Heusler TiFe$_{2}$Sn in Fm-3m, cubic, -0.8% biaxial strain in the (001) plane by r²SCAN => strain-induced change in total energy 2.442 meV atom⁻¹, avg. in-plane stress (+ = tension) -3.385 GPa
HfSiC$_{2}$ in R3m, rhombohedral by PET-OMAD-S (machine-learned potential) => minimum optical phonon frequency ω$_{min}$ at the Γ point (imaginary modes negative) 129.0 cm-1
ScNaF$_{4}$ in R-3m, rhombohedral by GGA-PBE => calculated direct band gap 6.120 eV
ScTiN$_{2}$ in P4/mmm, tetragonal by RPBE => total density of states (TDOS) at E$_{F}$ 0.305 states/eV per atom, avg. Fermi velocity v$_{F}$ 6.162 10⁵ m/s
GaAlN$_{2}$ in Cm, monoclinic, Cm order with 44% unlike pairs by PBEsol+D3(BJ) (remark: doubtful: it includes the strain energy of another functional's geometry) => formation enthalpy -1.04 eV per atom
wurtzite CdSe in P6$_{3}$mc, hexagonal by GGA-PBE => unit cell dimension a 4.374 Å, c-axis lattice parameter 7.142 Å, calculated density 5.371 g/cm^3, mean distance to the closest neighbouring atom 2.677 Å; vs lab value: a = 6.05 Å, density 5.66 g/cm³
Al$_{4}$Se$_{3}$S in Cm, monoclinic by PET-OMat-S+D3(BJ) (machine-learned potential) (remark: without LO-TO splitting) => maximum zone-center phonon frequency (no LO-TO splitting) 464 cm-1
zinc-blende SnGe by GGA-PBE => unit cell dimension a 6.214 Å, calculated density 5.296 g/cm^3, mean distance to the closest neighbouring atom 2.691 Å
VZr$_{3}$N$_{4}$ in Cmmm, orthorhombic, on the lattice of HfZr3N4 by GGA-PBE => density of states N(E) averaged over approximately E$_{F}$ ± 0.2 eV 0.383 states/eV per atom, electron spin polarization in an energy window around E$_{F}$ 8.48 %, maximum atom-resolved spin moment 1.671 Bohr magnetons
MgCdZn$_{2}$O$_{4}$ in P3m1, trigonal, -1% biaxial strain in the (11-20) plane by GGA-PBE => electron band mass 0.19 mₑ
VCrSi$_{2}$ in P2$_{1}$, monoclinic by vdW-DF => volume per atom 13.2 Å³/atom
Ni$_{2}$PCl in P-4m2, tetragonal by BLYP => minimum optical phonon frequency ω$_{min}$ at the Γ point (imaginary modes negative) 101.2 cm-1
HfTaAl$_{3}$C$_{4}$ in P-6m2, hexagonal, +1.6% uniaxial strain along [1-100], other dimensions held by GGA-PBEsol => density of states N(E) averaged over approximately E$_{F}$ ± 0.4 eV 0.135 states/eV per atom, strain-induced change in total energy 3.648 meV atom⁻¹, axial stress under uniaxial loading (tensile positive) 6.517 GPa
HoCo4B in P6/mmm by GGA-PBE => volume per atom 12.3 Å³/atom
LiIO3 in P63, -2% biaxial strain in the (0001) plane by GGA-PBE => strain-induced change in total energy 4.196 meV atom⁻¹, avg. in-plane stress (+ = tension) -2.193 GPa
InGaAlP$_{3}$ in Imm2, orthorhombic, +3% biaxial strain in the (001) plane, other dimensions held by GFN1-xTB (tight binding) => strain-induced change in total energy 19.17 meV atom⁻¹, avg. in-plane stress (+ = tension) 4.124 GPa
NaLiB2O4 in I-4, at 6 GPa by HSE06@PBE => calculated direct band gap 9.013 eV
HgZnTe$_{2}$ in P-4m2, tetragonal by Stillinger-Weber (force field) => volume per atom 30.9 Å³/atom
LaFe$_{7}$O$_{12}$ in Im-3, cubic by PBE+U => maximum atom-resolved spin moment 4.280 Bohr magnetons
HgAlGaS$_{4}$ in P2, monoclinic, +4.5% shear strain between [010] and [100] by MACE-MPA-0 (machine-learned potential) => strain-induced change in total energy 4.636 meV atom⁻¹, shear component of the stress tensor 1.394 GPa
trigonal Te in P3$_{1}$21, trigonal, -3% uniaxial strain along [1-100] by PBE+D3(BJ) => unit cell dimension a 4.224 Å, c-axis lattice parameter 6.022 Å, calculated density 6.701 g/cm^3, mean distance to the closest neighbouring atom 2.918 Å, smallest first-neighbour distance of tellurium 2.918 Å, distance from tellurium to the furthest atom in its first coordination sphere 2.926 Å; vs lab value: unstrained Te (hexagonal-rhombohedral, P3121): density 6.25 g/cm³; unstrained Te (trigonal, P3121): a = 4.457, c = 5.929 Å (300 K)
Cs$_{2}$Rb$_{2}$Cl$_{3}$Br in P4mm, tetragonal, +0.8% biaxial strain in the (100) plane by GGA-PBE (remark: without LO-TO splitting) => maximum zone-center phonon frequency (no LO-TO splitting) 127 cm-1
WS2 in P63/mmc by PBE+D3(BJ) => minimum optical phonon frequency ω$_{min}$ at the Γ point (imaginary modes negative) 29.63 cm-1
SnTe in Fm-3m, cubic, on the lattice of GeTe by PET-OMat-S (machine-learned potential) => Hill shear modulus 22.28 GPa, Young's modulus (Voigt–Reuss–Hill average) 61.60 GPa, C11 224.6 GPa, C12 18.45 GPa, C44 1.48 GPa, Poisson's ratio (Hill) 0.382; vs lab value: unstrained SnTe (Fm-3m): shear modulus 20.8 GPa (isotropic average of measured elastic constants), Young's modulus 51.2 GPa (ultrasonic pulse echo), C11 112.5 GPa (298 K), C12 7.5 GPa (298 K), C44 11.72 GPa (298 K), Poisson's ratio 0.3 (ultrasonic pulse echo)